With LDA, we obtain for tetragonal UCoGa5 (space group P4/mmm) an atomic volume of 16 Å³/atom. Experiment gives UCoGa5 (P4/mmm) a volume of 17.21 Å³/atom (diffraction). With GGA-PBEsol, we obtain for trigonal MgCd3Zn2S6 (space group P3m1) an atomic volume of 23 Å³/atom. With GFN1-xTB (tight binding), we obtain for monoclinic Pb3HgTe4 (space group C2/c) (ordered, space group P1, 42% unlike pairs) an atomic volume of 29 Å³/atom. Calculations on tetragonal Zr2RuGe2 (space group P4/mbm) (+1% uniaxial strain parallel to [110]) with HSEsol yield an atomic volume of 17 Å³/atom. With r2SCAN+rVV10, we obtain for orthorhombic Ti5Mo6Cu (space group Immm) an atomic volume of 15 Å³/atom. Calculations on orthorhombic AlBiS (space group Cmc21) (biaxially strained by -3% in the (001) plane) with SCAN yield an atomic volume of 26 Å³/atom. Calculations on SrCu2SiTe4 (space group I222) with r²SCAN yield an atomic volume of 30 Å³/atom. Calculations on orthorhombic TiHf2TaSi4 (space group Pmmm) (-1.5% uniaxial strain parallel to [100]) with r²SCAN yield an atomic volume of 16 Å³/atom. With HSE06, we obtain for rhombohedral La4Zn2Ga (space group R-3m) an atomic volume of 29 Å³/atom. Calculations on orthorhombic Y4Pt3Ga (space group Pmm2) with r²SCAN yield an atomic volume of 22 Å³/atom. Calculations on monoclinic Mg2Zn2CdSe4Te (space group Cm) (ordered, space group Cm, 50% unlike pairs) with GGA-PBEsol yield an atomic volume of 26 Å³/atom. With SG4, we obtain for Li2CdSiSe2Te2 (space group Fmm2) an atomic volume of 26 Å³/atom.